Computed values

Calculations on the etch step PF3(g) → F (on 3 Sr and 1 Ti) + PF2 (on 1 O and 2 Sr) (PF3 breaking its P-F bond) on bare (001) face of tetragonal-phase SrTiO3, terminated by a SrO plane (1.21 nm² cell) with HSE06-D3(BJ)//r2SCAN+rVV10 (remark: not checked against measurements; the path starts from an adduct; the saddle covers only a later part of the step; the saddle may be that of another motion) yield an activation barrier (from the start of the path) of 0.04 eV, a transition-state energy (relative to the separated reactants) of -2.84 eV and an overall barrier (largest rise from any state to a later one) of 0.04 eV.
Calculations on the gas-phase DEA reaction GaFI2 + e⁻ → GaFI⁻ + I with r2SCAN-D4//ωB97X-D3(BJ) (remark: not checked against measurements) yield a thermochemical threshold energy at 0 K of -0.14 eV.
Calculations on the intermediate in the aqueous oxidation of the Si-Si bond of SiH2(SiH3)-SiH3 (a cluster model of silicon) by H2O2 with NH3 (3 further explicit waters, etchant at 1 mol/L, its parts already together, multistep oxidation; at this point: adduct) with ωB97M-V/SMD//B3LYP-D4 yield a Si-Si Wiberg bond order (bond to the leaving group) of 0.98, an intrinsic atomic orbital charge on the central Si of 0.36 e, an intrinsic atomic orbital charge on the leaving Si of 0.35 e and a Si-O Wiberg bond order (new bond) of 0.29.
With optB88-vdW//rev-vdW-DF2, we obtain for the reaction AlH(CH3)I(a) → Al(CH3)I(a) + H(a) on Al-terminated γ-TiAl(110) (remark: the same calculation in rev-vdW-DF2 missed its lab check; the saddle has no imaginary mode on a rigid slab; the saddle is mainly another motion than the bond's breaking) an activation barrier from the adsorbed reactant of 0.06 eV and an energy of the transition state relative to the gas-phase reactant of -1.82 eV.
Calculations on the loss of one H atom from adsorbed CHCHCHCHC to the Co(0001) surface, leaving CCHCHCHC* and H* with harmonic transition-state theory on rev-vdW-DF2 (remark: this method missed its lab check on barriers) yield a log10 of the forward rate constant in s⁻¹ (200 °C) of 11.5, a log10 of the forward rate constant in s⁻¹ (300 °C) of 11.9, a log10 of the forward rate constant in s⁻¹ (400 °C) of 12.1 and a log10 of the backward rate constant in s⁻¹ (300 °C, per site at unit coverages) of 8.0.
Calculations on acetic acid adsorbed on β-Si3N4(0001) with 6.0 F and 6.0 NH per nm² (coverage 0.67 per nm², intact) with CCSD(T)-corrected RPA+rSE//r2SCAN+rVV10 (remark: not checked against measurements) yield an adsorption energy (negative if bound) of -0.60 eV.
Calculations on La/Nb co-substituted Pca2₁ HfO2 (La on 6.25% of cation sites, Nb on 6.25% of cation sites) (stress-free, one quasi-random Hf28La2Nb2O64 cell, lowest unconstrained path found for polarization reversal in 32 formula units) with HSE06 on r2SCAN+rVV10 geometries yield a calculated band gap (at the transition state) of 4.80 eV.
With PBEsol on r2SCAN+rVV10 geometries, we obtain for a free-standing (0001) film of 4 cation layers cut from wurtzite (P63mc) GaN (2×2 cell, with 1 × (N³⁻ added on the positive face and N³⁻ taken off on the negative face) per 35 Å² cell) (remark: not checked against measurements; unsure, as the film's gap is nearly or fully closed in r2SCAN+rVV10) a surface energy (mean of both faces) of 2.63 J/m², an energy relative to the bulk wurtzite (P63mc) phase of 721.6 meV per cation and a vacuum level at the polarization's positive face minus that at its negative face of -0.73 eV.
Calculations on BaPt in P63/mmc, hexagonal with DFT (r2SCAN) yield a lattice constant a of 5.081 Å and a lattice constant c of 5.455 Å. Measurements on it find a = 5.057, c = 5.42 Å (293 K, diffraction).
With RPBE//rev-vdW-DF2, we obtain for Ir(MeCp)(chd) adsorbed on Ir(111) precovered with 3.7 NH per nm² (1.61 nm² cell, chd: 1,3-cyclohexadiene) (remark: the same calculation in rev-vdW-DF2 missed its lab check on clean surfaces; the search may have missed a lower arrangement of the layer) an adsorption energy (negative if bound) of 0.36 eV.
With r2SCAN on r2SCAN+rVV10 geometries, we obtain for a C atom (bonded to 2 H and 2 C; one of 2 alike) of gaseous 3-hexyne (isolated molecule) a Bader charge of C (ground state) of 0.11 e and a Bader charge of C (with the core hole, counting its charge) of -1.07 e.
Calculations on a Ga atom (bonded to 4 N at 1.95 to 1.97 Å; 3.4 Å from the defect's centre; 6.1 Å into the Al0.25Ga0.75N from the interface at the N face (000-1) of GaN) at interstitial H (charge +1; 4.9 Å into the Al0.25Ga0.75N from the interface at the N face (000-1) of GaN) in a stack of pseudomorphic Al0.25Ga0.75N on GaN(0001) with r2SCAN ΔSCF on HSE06 geometries (remark: atoms' shifts narrowly missed their lab check; one small model of the interface; the alloy is an ordered stand-in) yield a core-level Ga 2p binding-energy shift (relative to the same atom without the defect) of 0.36 eV.
Calculations on an In atom (bonded to 4 O and 1 H; to 5 O without the defect; 2.02 Å from the defect) at an O vacancy holding one H (charge +1; as H on metal; the missing O was bonded to 3 In and 1 Zn; nearest metals Zn at 1.8 Å, In at 2.1 Å, In at 2.5 Å, In at 2.6 Å and Zn at 3.6 Å) in amorphous In-Ga-Zn oxide (In:Ga:Zn = 3:1:2) with HSE06 on r2SCAN geometries (remark: such values missed their lab check, which had only other elements; a learned potential made the glass) yield a quadrupole coupling C_Q of ¹¹⁵In of 146 MHz.
Calculations on CH3C(C)CH adsorbed on Ru(0001) already carrying 9.8 O adatoms per square nanometre (1.02 nm² cell) with optB88-vdW//rev-vdW-DF2 (remark: the same calculation in rev-vdW-DF2 missed its lab check on clean surfaces) yield a formation energy (against CH4(g) and H2(g)) of 3.97 eV and a change in adsorption energy from the clean surface (positive if weaker) of 0.96 eV.
Calculations on the reaction CCHCHCHO* → CCHCHCO* + H* on W(110) with harmonic transition-state theory on optB88-vdW//rev-vdW-DF2 (remark: the same calculation in rev-vdW-DF2 missed its lab check on barriers) yield a log10 of the forward rate constant in s⁻¹ (200 °C) of 9.6, a log10 of the forward rate constant in s⁻¹ (300 °C) of 10.2, a log10 of the forward rate constant in s⁻¹ (400 °C) of 10.6 and a log10 of the backward rate constant in s⁻¹ (300 °C, per site at unit coverages) of 4.2.
Calculations on an O atom (bonded to 1 In, 1 Ga and 2 Zn; 3.96 Å from the defect) at an O vacancy holding one H (charge -1; as H on metal; the missing O was bonded to 3 In and 1 Ga; nearest metals In at 2.1 Å, In at 2.3 Å, Ga at 2.4 Å, In at 2.6 Å and Ga at 3.7 Å) in am-InGaZnO4 with DFT (r2SCAN) (remark: not checked against measurements; a learned potential made the glass; metals trap two of the electrons, and in HSE06 such forms are almost never as stable as charge +1; without the cell's charged background, about 0.2 eV higher per unit of positive charge; with the core hole its sign may differ) yield an initial-state O 1s binding-energy shift (relative to its element's mean in the defect-free film) of -0.23 eV and an initial-state O 1s binding-energy shift (relative to the same atom without the defect) of 0.04 eV.
With DFT (r2SCAN), we obtain for a Ga atom (bonded to 4 O at 1.84 to 1.91 Å) in amorphous indium gallium oxide with an atomic In:Ga ratio of 1:1 (defect-free, quenched sample 2) (remark: such values missed their lab check; a learned potential made the glass) a quadrupole coupling C_Q of ⁷¹Ga of 12.4 MHz and a field-gradient asymmetry η of 0.65.
With r2SCAN on r2SCAN+rVV10 geometries, we obtain for a Cl atom (in Cl4Ta; bonded to Ta; accepting an H bond from O; one of 4 alike) of the adsorbed product of the step O-H* + TaCl5 → O-TaCl4* + HCl on α-Al2O3 (0001) (hydroxylated, bridging OH: 15.3 nm⁻²) (coverage 0.73 per nm²) (remark: the product may have lower forms) a Bader charge of Cl (ground state) of -0.58 e, a Bader charge of Cl (with the core hole, counting its charge) of 0.07 e, an adsorbate's gain of Bader electrons with the core hole (which overstates the charge transfer) of 0.21 and a range of the initial-state Cl 2p3/2 shifts over the like atoms (highest less lowest) of 0.41 eV.
Calculations on S-site As in rhombohedral MoS2 (on the 3a site with 3 Mo neighbours at a mean 2.40 Å) with DD-RSH-CAM (remark: this method missed its lab check) yield a highest stable charge of 0.00 e and a lowest stable charge of -1 e.
Calculations on WAlB in Cmcm, orthorhombic ((111) top surface, current along [10-1], single crystal with fully diffuse surfaces) with r2SCAN + a Boltzmann size-effect model (remark: not checked against measurements; its bulk resistivity comes from a calculation that missed its lab check) yield a thin-film resistivity at 295 K (5 nm thick) of 32.5 μΩ cm, a thin-film resistivity at 295 K (10 nm thick) of 24.8 μΩ cm and a thin-film resistivity at 295 K (20 nm thick) of 20.4 μΩ cm.
Calculations on a C atom (in a molecule with no bond to the surface; bonded to 3 H and C; 1.4 Å below the adsorbate-free surface's top heavy atom) of intact adsorbed acetylacetone (enol) on SiO2(101) (α-cristobalite, OSiMe3: 2.4 nm⁻², OH: 2.4 nm⁻²) (coverage 0.61 per nm²) with HSE06 ΔSCF on r2SCAN+rVV10 geometries (remark: not checked against measurements; one of several forms of this termination; at best metastable, as a reacted form is lower) yield a core-level C 1s binding-energy shift (relative to C bonded to 3 H and C in gaseous Hacac, 1.50 Å from its heavy neighbour) of -1.18 eV.
Calculations on the reaction Si2H6 → SiH2(SiH3)* + H* (opening one of the surface's Si-Si bonds) on H–Si(110) (every top-layer Si singly H-terminated) (1.25 nm² cell) with ωB97M-V//r2SCAN+rVV10 with a CCSD(T) cluster correction (remark: not checked against measurements) yield a reaction energy (from the separated reactants to the adsorbed products) of 0.75 eV.
Calculations on the Langmuir–Hinshelwood step AlF(a) + H(a) → Al(a) + HF(a) on the (211) face of Rh with harmonic transition-state theory on optB88-vdW//rev-vdW-DF2 (remark: the same calculation in rev-vdW-DF2 missed its lab check on barriers) yield a log10 of the forward rate constant in s⁻¹ (200 °C, per site at unit coverages) of -7.8, a log10 of the forward rate constant in s⁻¹ (300 °C, per site at unit coverages) of -4.1, a log10 of the forward rate constant in s⁻¹ (400 °C, per site at unit coverages) of -1.5 and a log10 of the backward rate constant in s⁻¹ (300 °C, per site at unit coverages) of 12.5.
Calculations on LaRhAs in I41md, tetragonal (r2SCAN structure) with LAK + Boltzmann transport with a constant relaxation time (remark: the same calculation in r2SCAN missed its lab check on Hall coefficients for a constant mean free path; a component's sign depends on the scattering that is assumed) yield an ordinary weak-field Hall coefficient at 295 K (negative if electron-like) (field along a) of 3.56 ×10⁻¹⁰ m³/C, an ordinary weak-field Hall coefficient at 295 K (negative if electron-like) (field along c) of -0.828 ×10⁻¹⁰ m³/C and an ordinary weak-field Hall coefficient at 295 K (negative if electron-like) (averaged over directions) of 2.10 ×10⁻¹⁰ m³/C.
Calculations on Cs4Au7Sn2 in R-3m (r2SCAN structure) with DFT (PBEsol) yield a product ρλ of resistivity and mean free path (constant mean free path, along a) of 64.7 ×10⁻¹⁶ Ω m², a product ρλ of resistivity and mean free path (constant mean free path, along c) of 34.1 ×10⁻¹⁶ Ω m² and a product ρλ of resistivity and mean free path (constant mean free path, from the conductivity's mean over directions) of 49.8 ×10⁻¹⁶ Ω m².
With rev-vdW-DF2, we obtain for the Ga_Ta defect 1.2 Å beneath the Si-terminated (10-12) surface of TaSi2 (Ga relaxes off the site) (remark: this method missed its lab check on pure metals) a substitution energy (Ga taken from gaseous GaH3 minus 3/2 H2, Ta returned to solid Ta) of 0.13 eV and a segregation energy (from the like site 4.2 Å deep, negative if this site is favored) of -2.26 eV.
With r2SCAN+rVV10, we obtain for tetragonal (P4mm) KNbO3(001) sandwiched between short-circuited Al(001) electrodes (17 cation planes thick, ending in NbO2, fcc Al strained to fit the film, abrupt single-domain model, at the interface that the polarization points away from) (remark: not checked against measurements) an areal density of contacts from the film's O to the electrode's Al of 12.7 per nm², a shortest length of contacts from the film's O to the electrode's Al of 1.98 Å, a mean length of contacts from the film's O to the electrode's Al of 1.98 Å, an areal density of contacts from the film's Nb to the electrode's Al of 25.4 per nm², a shortest length of contacts from the film's Nb to the electrode's Al of 3.00 Å and a mean length of contacts from the film's Nb to the electrode's Al of 3.00 Å.
With ωB97M-V//ωB97X-D3(BJ), we obtain for dissociative electron capture by CF2=CH in the gas phase to give CF2C⁻ and atomic hydrogen (parent molecule: 2,2-difluorovinyl radical) (remark: not checked against measurements) a thermochemical threshold energy at 0 K of 2.04 eV.
With PBEsol ΔSCF on r2SCAN geometries, we obtain for an O atom (bonded to 4 Hf at 2.12 to 2.25 Å; 4.4 Å into the monoclinic HfO2(010) from the electrode's outer plane) in a stack of W(110)/m-HfO2(010)/W(110) (+5.6 O/nm²) (remark: atoms' shifts narrowly missed their lab check; one small model of the interface; the oxide's binding energies are probably too high) a core-level O 1s binding energy (from the Fermi level, calibrated to one measured line) of 531.52 eV.
Calculations on electron-attachment-induced dissociation of gaseous ZrI into I⁻ and a neutral zirconium atom with r2SCAN-D4//ωB97X-D3(BJ) (remark: not checked against measurements; a ground state's spin is unsure; an atom's spin-orbit lowering may be too small) yield a thermochemical threshold energy at 0 K of 0.66 eV.
Calculations on the gas-phase dissociative electron attachment e⁻ + SnH3Ph → SnH2Ph⁻ + H with CCSD(T)//ωB97X-D3(BJ) (remark: not checked against measurements) yield a thermochemical threshold energy at 0 K of 1.15 eV.
With rev-vdW-DF2//r2SCAN+rVV10, we obtain for the reaction MoCl5 → MoCl4* + Cl* at a full inhibitor layer of butyl(dimethylamino)dimethylsilane (bound by SiMe2(nBu)(NMe2) → SiC8H20N* + ½ H2; 2.0 per nm²), less one molecule per cell, on bare Mo(110) (1.54 nm² cell) (remark: not checked against measurements; from a constrained structure, not a true saddle; its electronic state is in doubt) a transition-state energy (relative to the separated reactants) of -6.18 eV and an activation barrier (from the adsorbed state) of 0.07 eV.